Relaxed structures from a DFT study of Mo on Ga's site in GaP (F-43m)

They can include metastable forms and reference structures, such as a clean host or a free molecule. Learned potentials proposed many of the starting structures, and made any amorphous part.

A periodic cell (Ga26MoP27, charge -1), relaxed in DD-RSH-CAM with forces of up to 0.13 eV/Å left:
54
Lattice="-8.178 0 8.178 0 8.178 8.178 -8.178 8.178 0" pbc="T T T"
Ga -8.171 10.887 2.715
P -4.098 4.086 4.081
P -6.82 6.804 4.08
P -9.552 9.532 4.076
Ga -2.737 2.714 5.442
Ga -8.187 8.17 5.435
Ga -5.462 10.905 5.444
Ga -5.467 5.443 5.452
Ga -8.176 13.628 5.456
P -6.826 4.073 6.809
P -9.549 6.809 6.807
P -4.095 6.805 6.804
P -12.28 9.532 6.805
P -6.823 9.532 6.807
P -9.553 12.256 6.803
Ga -8.187 5.438 8.17
Ga -10.921 8.17 8.17
Ga -5.452 8.17 8.17
Mo -0.011 8.18 8.168
Ga -13.642 10.886 8.186
Ga -8.187 10.902 8.17
Ga -2.734 10.889 8.154
Ga -10.9 13.628 8.181
Ga -5.471 13.627 8.16
P -9.548 4.073 9.531
P -12.277 6.804 9.537
P -6.825 6.81 9.533
P -15.01 9.513 9.527
P -9.55 9.532 9.534
P -4.093 9.532 9.536
P -12.275 12.262 9.528
P -6.82 12.255 9.538
P -9.512 15.001 9.5
Ga -10.906 5.443 10.89
Ga -5.458 5.446 10.898
Ga -13.635 8.184 10.899
Ga -8.188 8.17 10.906
Ga -10.913 10.904 10.895
Ga -5.46 10.891 10.898
Ga -8.197 13.626 10.887
Ga -10.896 16.326 10.88
P -9.553 6.804 12.262
P -12.277 9.55 12.258
P -6.821 9.533 12.265
P -15.005 12.263 12.26
P -9.549 12.264 12.257
P -12.276 14.998 12.259
Ga -10.918 8.185 13.618
Ga -8.204 10.891 13.622
Ga -10.918 13.624 13.618
Ga -13.655 16.326 13.639
P -9.548 9.522 14.985
P -12.278 12.263 14.988
P -15.036 15.001 15.022

A periodic cell (Ga26MoP27, net moment 3 μB), relaxed in DD-RSH-CAM with forces of up to 0.14 eV/Å left:
54
Lattice="-8.178 0 8.178 0 8.178 8.178 -8.178 8.178 0" pbc="T T T"
Ga -2.723 0.021 2.72
Ga -8.178 5.473 2.725
Ga -5.417 8.163 2.764
P -4.09 4.088 4.086
P -6.812 6.813 4.1
P -9.54 9.549 4.092
Ga -10.907 5.457 5.45
Ga -2.765 8.164 5.411
Ga -5.459 0.02 5.454
Ga -2.723 2.736 5.457
Ga -5.463 5.438 5.461
Ga -8.178 8.183 5.452
P -6.827 4.068 6.819
P -9.54 6.815 6.814
P -4.103 6.816 6.809
P -12.264 9.547 6.817
P -6.819 9.552 6.813
P -9.538 12.285 6.814
Mo -8.191 0.081 8.167
Ga -8.181 5.446 8.176
Ga -13.632 5.474 8.18
Ga -2.725 5.476 8.171
Ga -10.902 8.181 8.178
Ga -5.459 8.184 8.174
Ga -13.634 10.893 8.186
Ga -8.179 10.92 8.177
P -9.535 4.066 9.532
P -12.258 6.815 9.545
P -6.819 6.814 9.537
P -4.094 9.548 9.536
P -9.542 9.551 9.537
P -12.267 12.276 9.53
P -6.818 12.287 9.539
P -9.521 15.02 9.526
P -14.937 9.496 9.597
Ga -10.895 5.439 10.891
Ga -5.455 5.455 10.901
Ga -8.182 8.184 10.896
Ga -16.344 10.893 10.902
Ga -10.905 10.914 10.902
Ga -5.46 10.913 10.896
P -9.545 6.816 12.253
P -6.819 9.547 12.26
P -12.268 9.557 12.265
P -15.003 12.276 12.267
P -9.54 12.281 12.261
P -12.27 15.01 12.263
Ga -8.181 5.477 13.63
Ga -13.632 10.914 13.628
Ga -8.196 10.902 13.617
P -9.617 9.531 14.913
P -12.274 12.279 14.996
P -15.008 15.022 15.015
Ga -10.914 10.901 16.339
